Cu2Te2S (C2/m), -3% biaxial strain in the (001) plane by r2SCAN (remark: without LO-TO splitting) -> highest zone-center phonon 304 cm-1
BaZn2Al2 (P4/mmm) by HSE06 (remark: without LO-TO splitting) -> highest zone-center phonon 246 cm-1
SnC (P4_2/mnm), uniaxial strain ε = +0.5% along [001] by r2SCAN (remark: without LO-TO splitting) -> highest zone-center phonon 691 cm-1
InSbO3 (R3m), at 6 GPa by PBEsol (remark: without LO-TO splitting) -> highest zone-center phonon 708 cm-1
Ta2O5 (Cmmm), biaxially strained by +2.4% in the (100) plane by PBEsol (remark: without LO-TO splitting) -> highest zone-center phonon 810 cm-1
BaPtInSn2 (Imm2), biaxially strained by -1.6% in the (001) plane by PET-OMAD-S (machine-learned potential) (remark: without LO-TO splitting) -> highest zone-center phonon 176 cm-1
MoSi2 (P4/mmm) by SevenNet-l3i5 (machine-learned potential) (remark: without LO-TO splitting) -> highest zone-center phonon 456 cm-1 [expt.: MoSi2 (I4/mmm): highest zone-centre phonon 440 cm⁻¹ (Raman scattering)]
Mg2AuZn3 (R-3m) by HSE06 (remark: without LO-TO splitting) -> highest zone-center phonon 270 cm-1
Hf2ZrGa3Al6 (Fmmm) by r2SCAN (remark: without LO-TO splitting) -> highest zone-center phonon 341 cm-1
ZrPd2P2 (P-3m1) by SevenNet-0 (machine-learned potential) (remark: without LO-TO splitting) -> highest zone-center phonon 281 cm-1
Ba2Pd3P (Pmm2) by PET-OMat-S (machine-learned potential) (remark: without LO-TO splitting) -> highest zone-center phonon 294 cm-1
CsZnSb (F-43m) by LDA (remark: without LO-TO splitting) -> highest zone-center phonon 110 cm-1
SnCl2 (P2_12_12_1), at the lattice parameters of GeCl2 by rVV10 (remark: without LO-TO splitting) -> highest zone-center phonon 240 cm-1
MnCo3 (R-3m) by PBEsol (remark: doubtful; without LO-TO splitting) -> highest zone-center phonon 269 cm-1
HfCuGaAl (Pmmm) by r2SCAN (remark: without LO-TO splitting) -> highest zone-center phonon 331 cm-1
MgGa2SnO6 (P-3m1) by r2SCAN+D3(BJ) (remark: without LO-TO splitting) -> highest zone-center phonon 829 cm-1
YNiHgGe2 (I-4m2), biaxially strained by +0.75% in the (001) plane by HSE06 (remark: without LO-TO splitting) -> highest zone-center phonon 281 cm-1
Co2TaAl3 (Cmmm) by PET-OMat-S (machine-learned potential) (remark: without LO-TO splitting) -> highest zone-center phonon 385 cm-1
Ti3Zn2Sn (P4/mmm), at the lattice parameters of Ti3Zn2Ga by r2SCAN (remark: without LO-TO splitting) -> highest zone-center phonon 275 cm-1
V5Cu (Cmmm) by r2SCAN (remark: without LO-TO splitting) -> highest zone-center phonon 296 cm-1
InAl2P3 (I-4m2) by r2SCAN (remark: without LO-TO splitting) -> highest zone-center phonon 440 cm-1
GaAl2N3 (Imm2) by r2SCAN (remark: without LO-TO splitting) -> highest zone-center phonon 734 cm-1
BaLu2Se3 (P-3m1) by r2SCAN (remark: without LO-TO splitting) -> highest zone-center phonon 184 cm-1
MoMn2O6 (P-31m) by PBEsol (remark: doubtful; without LO-TO splitting) -> highest zone-center phonon 689 cm-1